Computed values

* MgSc2MoO6 (space group R3), neutral O interstitial, 40-atom cell: HISS (remark: doubtful) calculated largest gap near E_F 2.385 eV
* Ga4Al2N5P (space group R3), As_N center (site 3 of 3), 1/10 substitution: hybrid DFT (HSE06) calculated largest gap near E_F 1.544 eV, calculated E_LUMO − E_HOMO 1.544 eV
* Ga2TeS (space group Cm): HSE06+D3(BJ) calculated largest gap near E_F 2.004 eV, calculated E_LUMO − E_HOMO 2.004 eV
* MgVO3 (space group Cmcm), Ta_V center, 1/6 substitution: hybrid DFT (HSE06) (remark: doubtful) calculated largest gap near E_F 2.825 eV
* Sc2InN3 (space group Pmmm): mBEEF calculated largest gap near E_F 1.228 eV, calculated E_LUMO − E_HOMO 1.228 eV
* Ba2Sn3S8 (space group C2/m), Br_S center (site 2 of 3), 1/16 substitution: DFT (r2SCAN) calculated largest gap near E_F 1.157 eV, calculated E_LUMO − E_HOMO 0.000 eV
* TaAt4 (space group C2/m), Nb_Ta center, Nb doping level: 25%: HSE06+D3 calculated largest gap near E_F 0.684 eV, calculated E_LUMO − E_HOMO 0.684 eV
* ScTaO4 (scandium orthotantalate) (space group P2/m), neutral V_Ta center, 24 atoms/cell: HSE06+D3(BJ) (remark: doubtful: the cell, or its vacuum, may be too small for this result) calculated largest gap near E_F 2.664 eV, calculated E_LUMO − E_HOMO 2.664 eV, total spin moment m_s of the cell 3 μ_B, maximum site-projected spin moment 0.813 μ_B
* Y3BiO6 (space group R-3), As_Bi center (site 2 of 2), 1/4 substitution: PBE0-1/3 calculated largest gap near E_F 5.369 eV, calculated E_LUMO − E_HOMO 5.369 eV
* ilmenite-type magnesium metagermanate, Nb_Ge center, 1/8 substitution: DFT (r2SCAN) calculated largest gap near E_F 3.828 eV, calculated E_LUMO − E_HOMO 0.789 eV; vs experimental value: undoped MgGeO3 (Pbca): optical gap = 5.68 eV (polycrystal, 295 K, diffuse reflectance)
* BaSr3Zr4O12 (space group Pm), neutral V_Sr center (site 1 of 3), 40 atoms/cell: hybrid DFT (HSE06) calculated largest gap near E_F 4.537 eV, calculated E_LUMO − E_HOMO 0.000 eV, total spin moment m_s of the cell 2 μ_B, maximum site-projected spin moment 0.247 μ_B
* Hf3SnSSe7 (space group P3m1), neutral Sn_Hf center (site 3 of 3), 36 atoms/cell: DSH calculated largest gap near E_F 1.019 eV, calculated E_LUMO − E_HOMO 1.019 eV
* HfGe3O8 (space group P2/m): B1WC calculated largest gap near E_F 3.173 eV, calculated E_LUMO − E_HOMO 3.173 eV
* RbPbSbCl6 (space group P312), neutral Pb-on-Cl antisite, 27-atom cell: hybrid DFT (HSE06) (remark: doubtful) calculated largest gap near E_F 1.573 eV
* Zn2Si3O8 (space group C2/m), neutral Si-on-Zn antisite, 26-atom cell: HSE12s calculated largest gap near E_F 2.895 eV, calculated E_LUMO − E_HOMO 2.862 eV
* Cs2MgH4 (space group I4/mmm), neutral H vacancy (6-fold site), 63-atom cell: BEEF-vdW calculated largest gap near E_F 2.118 eV, calculated E_LUMO − E_HOMO 0.795 eV